{"formula": "ScZrTi2P2", "sg": "No. 107", "xc": "PBEsol+U+SOC", "near-Fermi-level density of states (DOS, window half-width ≈ 0.2 eV) [states/eV per atom]": 0.721}
{"formula": "Au6MgAl", "sg": "No. 225", "xc": "DFT (PBEsol)", "remark": "without LO-TO splitting", "highest Γ-point phonon frequency [cm^-1]": 230}
{"formula": "B20 CoSi", "sg": "P213", "xc": "r2SCAN meta-GGA", "computed band-gap energy [eV]": 0.00}
{"formula": "AgRu2", "sg": "P63/mmc", "xc": "HSE06 hybrid DFT", "volume per atom [Å³/atom]": 14.8}
{"formula": "Nb4Co", "sg": "I4/m", "xc": "HSE06 hybrid DFT", "B0 [GPa]": 194}
{"formula": "Sr2ZnAl7", "sg": "No. 115", "xc": "DFT (PBEsol)", "volume per atom [Å³/atom]": 21.4}
{"formula": "La2ScSbTe6", "sg": "No. 8", "xc": "r2SCAN+D3(BJ)", "mean distance d_avg of the 3 nearest atoms from the Sc site [Å]": 2.874}
{"formula": "Al2Si2O7", "sg": "C2/m", "xc": "r2SCAN meta-GGA", "volume per atom [Å³/atom]": 9.8}
{"formula": "Hf3CN2", "sg": "No. 71", "xc": "DFT-LDA", "near-Fermi-level density of states (DOS, window half-width ≈ 0.2 eV) [states/eV per atom]": 0.261}
{"formula": "Mg3ZnSTe3", "sg": "No. 160", "xc": "DFT (PBEsol)", "volume per atom [Å³/atom]": 29.0}
{"formula": "α-TeO2", "sg": "No. 92", "case": "(110) in-plane biaxial strain of -2%", "xc": "r2SCAN meta-GGA", "volume per atom [Å³/atom]": 14.5, "measured": "unstrained TeO2 (P41212): volume 14.70 Å³/atom (diffraction)"}
{"formula": "Hf2SSe2Te", "sg": "No. 156", "case": "uniaxially strained by +0.75% along [11-20]", "xc": "r2SCAN+D3(BJ)", "lowest zone-center optical phonon frequency (negative if imaginary) [cm^-1]": 20.12}